Simulation summary

When Mo2S3Se (alloy, P63/mmc) is measured, the optical gap is 1.79 eV (1 layer, photoluminescence). LDA predicts that Mo2S3Se (space group P-3m1) (+2% biaxial strain in the (0001) plane) has a calculated energy gap of 0.4 eV.
GGA-PBEsol gives HfGe2SiO8 (space group C2/m, #12) a calculated minimum direct energy gap of 2.245 eV.
rev-vdW-DF2 predicts that ordered CdSe0.75Te0.25 (space group P3m1, #156) (-1.5% uniaxial strain along [0001]) (remark: doubtful: the gap is so narrow that the bands may be crossed or inverted) has a calculated energy gap of 0.0 eV.
Experimentally, TiMgO3 (R-3) has a volume of 10.25 Å³/atom (diffraction). rigid-ion Morse (force field) gives geikielite (TiMgO3) (space group R-3, #148) an average volume per atom of 11 Å^3/atom.
PET-OMat-S (machine-learned potential) gives the zinc oxide Zn3O4 (space group Fd-3m, #227) a bulk modulus B of 133 GPa.
Experimentally, K2CO3 (monoclinic, P21/c) has a formation enthalpy of -273.93 kcal/mol. rev-vdW-DF2 gives β-K2CO3 (space group C2/c, #15) (remark: doubtful: it includes the strain energy of another functional's geometry) an E_form of -1.9 eV/atom.
GGA-PBEsol predicts that the manganese ruthenium platinum nitride Mn6RuPtN2 (space group P4/mmm, #123) (remark: doubtful) has an E_form of -0.3 eV/atom.
GGA-PBE predicts that InCuSSe (space group R3m, #160) (-1% uniaxial strain along [11-20]) has an average volume per atom of 23 Å^3/atom.
GGA-PBEsol predicts that the copper iron selenide CuFeSe2 (space group P-42m, #111) (+1.5% biaxial strain in the (001) plane) has a strain along the (001) plane normal of -1.252 %.
PBE0 gives SiGe (space group P3m1) a calculated minimum direct energy gap of 1.849 eV.
HSE06@PBE gives Pb2HfZrO6 (space group P4/mmm) (at 2 GPa) a calculated energy gap of 3.5 eV.
r²SCAN gives stannite SnHgCu2Se4 (space group I-42m, #121) an E_form of -0.3 eV/atom.
GGA-PBE predicts that HfSiO4 (space group Ima2, #46) (-1% uniaxial strain along [100]) (remark: doubtful) has an orientationally averaged effective hole mass (harmonic average) of 2.086 m₀.
PET-OMAD-S (machine-learned potential) gives the lanthanum scandium gallium nitride LaScGaN3 (space group I4mm, #107) an average volume per atom of 13 Å^3/atom.
LDA predicts that AlGa2PAs2 (space group Imm2, #44) (+2.4% uniaxial strain along [001], other dimensions held) has a total energy per atom referenced to zero strain of 4.634 meV atom⁻¹ and a stress along the uniaxial loading direction (positive for tension) of 2.857 GPa.
MACE-MPA-0+D3(BJ) (machine-learned potential) predicts that the cadmium chloride CdCl2 (space group R-3m, #166) (+3% shear strain between [1-100] and [0001]) has a total energy per atom referenced to zero strain of 0.296 meV atom⁻¹ and a shearing stress (τ) of 0.126 GPa.
GGA-PBE predicts that the strontium calcium titanium oxide SrCaTi2O6 (space group P4/mmm, #123) (at 5 GPa) has a lattice parameter a of 3.876 angstrom, a lattice parameter c of 7.748 angstrom, a calculated density of 4.556 g/cm^3, a mean distance to the closest neighbouring atom of 2.090 angstrom, a minimum first-shell coordination distance d_min of O of 1.913 angstrom and a maximum first-shell O–neighbour separation r_max of 1.962 angstrom.
GW (G0W0 from PBEsol) predicts that Zr2HfSiO8 (space group Pmm2, #25) has a calculated minimum direct energy gap of 2.905 eV.
r²SCAN predicts that Hf2TiO6 (space group P-3m1) has a conduction-band effective mass of 2.24 m₀.
PBE+D3(BJ) predicts that MoSSe (space group P-3m1, #164) has an average volume per atom of 18 Å^3/atom.
revPBE gives the titanium germanide TiGe (space group F-43m, #216) a calculated energy gap of 0.3 eV.
PET-OMat-S (machine-learned potential) predicts that SnSi2O6 (space group C2) has an average volume per atom of 15 Å^3/atom.
In experiments on WSe2 (P63/mmc), the bulk modulus is 72 GPa. PBE+D3(BJ) gives 2H-WSe2 a bulk modulus B of 58 GPa.
HSE06@PBE gives the cesium lithium niobium oxide CsLiNb2O6 (space group R3, #146) a calculated minimum direct energy gap of 5.932 eV.
SevenNet-0 (machine-learned potential) gives Fe2PdZn intermetallic (space group P4/mmm, #123) (remark: not the ground state) an average volume per atom of 14 Å^3/atom.
LDA gives TiWSSe3 (space group P3m1, #156) (-1.5% biaxial strain in the (0001) plane) a N(E) within ~0.2 eV of E_F of 0.259 states/eV per atom.
revPBE gives ZnHgSTe (space group P3m1, #156) (+1.5% biaxial strain in the (0001) plane, other dimensions held) a calculated energy gap of 0.0 eV.
optB88-vdW gives L10 AuAg (+2% uniaxial strain along [100]) a N(E) within ~0.2 eV of E_F of 0.293 states/eV per atom, an average Fermi velocity of 12.47 10⁵ m/s, a total energy per atom referenced to zero strain of 0.960 meV atom⁻¹ and a stress along the uniaxial loading direction (positive for tension) of 0.913 GPa.
revTPSS predicts that the calcium tantalum palladium phosphide CaTaPd4P4 (space group C2/m, #12) has a N(E) within ~0.2 eV of E_F of 0.236 states/eV per atom.
SevenNet-l3i5 (machine-learned potential) gives ScRuFe2O6 (space group R3) an average volume per atom of 11 Å^3/atom.
WC predicts that a two-dimensional (2D) nanosheet of cadmium tin oxide CdSn5O6 has a calculated energy gap of 1.6 eV.
GGA-PBEsol predicts that Ti3CuAl2 intermetallic (space group P2/m, #10) (+2.25% shear strain between [001] and [010]) has a mean distance to the closest neighbouring atom of 2.713 angstrom, a minimum first-shell coordination distance d_min of Cu of 2.706 angstrom and a maximum first-shell Cu–neighbour separation r_max of 2.859 angstrom.